Computed values

formula; space group; case; method; remark; result; experimental value
LiI; P63mc; -; GGA-PBE; -; "lowest Γ-point phonon frequency excluding acoustic modes (imaginary reported as negative) 31.42 1/cm; mean electronic dielectric constant ε∞ 3.158; directionally averaged long-wavelength refractive index 1.777; birefringence (ne − no) 0.008"; "LiI (NaCl type, Fm-3m): refractive index 1.96 (single crystal, at 470 nm); LiI (phase not stated): electronic permittivity 3.8 (square of refractive index)"
tetragonal CoRhNiAl3; P4mm; -; PET-OMat-S (machine-learned potential); -; bulk modulus 171 GPa; -
Hf3ZrO8; P-4m2; -; HSE06@PBE; -; theoretical band gap Eg 6.36 eV; -
cubic perovskite RbPbCl3; -; -; HSE06@PBE; -; theoretical band gap Eg 2.62 eV; -
CaPb3; Pm-3m; -; r²SCAN; without LO-TO splitting; highest phonon wavenumber at q = 0 (without LO–TO splitting) 151 1/cm; -
orthorhombic Hf2Ti3N5; Immm; biaxially strained by +1.5% in the (010) plane; PET-OMAD-S (machine-learned potential); -; "E_strain 8.432 meV atom⁻¹; mean in-plane stress σ∥ (positive = tensile) 8.427 GPa"; -
monoclinic Y4N3F3; C2; -; GGA-PBEsol; -; formation energy from the elements -2.54 eV atom⁻¹; -
orthorhombic NiCu3; Pmmm; -; AM05; doubtful; density of electronic states g(E) within roughly 0.2 eV on either side of the Fermi level 0.536 states/eV per atom; -
tetragonal HfTiCoSi2; I-4m2; -; SCAN; -; total magnetic moment per atom 0.34 μB per atom; -
rhombohedral GeSb2Te4; R-3m; -2.25% strain applied along the [1-100] axis; MACE-MPA-0 (machine-learned potential); -; "E_strain 1.350 meV atom⁻¹; axial stress under uniaxial loading (tensile positive) -0.611 GPa"; -
Ag2InSn; P3m1; -1% biaxial strain in the (0001) plane; GGA-PBEsol; doubtful; density of electronic states g(E) within roughly 0.2 eV on either side of the Fermi level 0.313 states/eV per atom; -
monoclinic LiCoF4; P21/c; -; GGA-PBE; "not the ground state; doubtful"; theoretical band gap Eg 0.23 eV; -
rhombohedral Sc2GeTe4; R3m; -; rev-vdW-DF2; -; density of electronic states g(E) within roughly 0.2 eV on either side of the Fermi level 0.224 states/eV per atom; -
trigonal Cd3HgZn2Se6; P3m1; -; PET-MAD-S 1.6+D3(BJ) (machine-learned potential); without LO-TO splitting; highest phonon wavenumber at q = 0 (without LO–TO splitting) 235 1/cm; -
orthorhombic RuWO5; Amm2; biaxially strained by +1.5% in the (010) plane; GGA-PBE; -; density of electronic states g(E) within roughly 0.2 eV on either side of the Fermi level 0.284 states/eV per atom; -
trigonal WMoSe3S; P3m1; -; PBE+D3(BJ); -; theoretical band gap Eg 0.71 eV; -
YGaO3; C2/m; -; r²SCAN; -; formation energy from the elements -2.88 eV atom⁻¹; -
orthorhombic Cr2SbBr2I; Pmm2; -; PET-OMat-S (machine-learned potential); doubtful: it includes the strain energy of another functional's geometry; formation energy from the elements -0.35 eV atom⁻¹; -
orthorhombic Na4Au2CTe; Amm2; at the lattice parameters of Na4Au2CSe; PBE+D3(BJ); doubtful; density of electronic states g(E) within roughly 0.2 eV on either side of the Fermi level 0.053 states/eV per atom; -
monoclinic HfV2MoN4; P2/m; biaxially strained by -0.8% in the (001) plane; GGA-PBE; -; "unit-cell edge length a 4.923 Å; lattice constant b 2.863 Å; unit-cell edge length c 5.579 Å; calculated density 9.130 g/cm3; mean nearest-neighbour distance 2.133 Å; minimum distance from V to its nearest neighbors 2.128 Å"; -
Cu; Fm-3m; at 9 GPa; rSCAN; doubtful: it includes the strain energy of another functional's geometry; enthalpy difference with respect to the hcp phase -10.56 meV atom⁻¹; -
TaMn2; P63/mmc; +0.8% biaxial strain in the (0001) plane; CHGNet 0.3.0 (machine-learned potential); -; "E_strain 0.870 meV atom⁻¹; mean in-plane stress σ∥ (positive = tensile) 1.151 GPa"; -
W2Si3C5; I-4m2; -; SCAN; doubtful: it includes the strain energy of another functional's geometry; formation energy from the elements 0.19 eV atom⁻¹; -
KScSn2O6; Amm2; -; GGA-PBEsol; -; formation energy from the elements -2.05 eV atom⁻¹; -
AlNbO4; Cmmm; -; GW (G0W0 from PBEsol); -; theoretical direct gap Eg,dir 2.994 eV; -
InGa2Al2As5; Cm; +2% biaxial strain in the (001) plane, other dimensions held; r²SCAN; -; "mean nearest-neighbour distance 2.497 Å; minimum distance from Ga to its nearest neighbors 2.469 Å; longest Ga–X distance (X = first-shell neighbor) 2.514 Å"; -
hexagonal HfSiO4; P-6m2; biaxially strained by +1% in the (10-10) plane; SevenNet-0 (machine-learned potential); -; atomic volume 23.5 Å³/atom; unstrained HfSiO4 (I41/amd): volume 10.73 Å³/atom (diffraction)
CdZnO2; P1; -; GGA-PBEsol; -; theoretical band gap Eg 0.00 eV; -
AgGaSSe; -; free-standing 2D crystal; HSEsol; -; theoretical band gap Eg 0.00 eV; -
In7P4As2Sb; Cm; -; GGA-PBE; doubtful: it includes the strain energy of another functional's geometry; formation energy from the elements -0.21 eV atom⁻¹; -
rhombohedral CsLaCl4; R-3m; -; GGA-PBEsol; -; formation energy from the elements -2.32 eV atom⁻¹; -
orthorhombic HfZrTi2O8; Amm2; -; r²SCAN; -; "unit-cell edge length a 3.489 Å; lattice constant b 6.966 Å; unit-cell edge length c 10.36 Å; calculated density 6.511 g/cm3; mean nearest-neighbour distance 1.979 Å"; -